Calculated properties

Q: What does HSE06 give for HgCd₂MgTe₄ (Pm)?
A: The computed widest gap near the Fermi level is 1.266 eV and the computed gap between filled and empty levels is 1.266 eV.

Q: What does r2SCAN give for MgCs₂Cl₄ (I4/mmm)?
A: The volume is 31.5 Å³ per atom.
In the lab, MgCs2Cl4 (Pnma) shows a volume of 34.72 Å³/atom (diffraction).

Task: estimate the PBEsol result for Au₃HgPt₄Zr (Fmm2).
Answer: volume 16.6 Å³ per atom

Task: estimate the HSE06 result for a Cu-for-Ag substitution (site 1 of 3) in Ag₅Pt₃ (R3̄m) (1 in 20).
Answer: substitution energy -0.08 eV